Simulation summary

| formula | symmetry | functional | remark | result | lab value |
|---|---|---|---|---|---|
| tin monoxide | Fm-3m, No. 225 | WC | - | theoretical band gap 0.0 eV | SnO (P4/nmm): band gap = 0.7 eV (indirect, approximate) |
| KHg₃O₂ | Pmma, No. 51 | PBE+D3(BJ) | doubtful | unit-cell parameter b 6.835 Å | - |
| Au₃Mg | Pm-3m, No. 221 | PBE | - | average volume per atom 18 Å³ per atom | Au3Mg (Cmcm): volume = 16.92 Å³/atom (diffraction) |
| Cu2Fe2AsSb | P4mm | PET-OMat-S (machine-learned potential) | - | average volume per atom 15 Å³ per atom | - |